First-principles data

karrooite (MgTi2O5) in Cmcm, #63 by B3LYP -> volume 11.5 Å³ per atom [experiment: volume 11.37 Å³/atom (diffraction)]
PrLuSe3 in Cmcm, #63 by DFT-PBEsol (remark: 4f levels left out) -> computed least direct gap 0.73 eV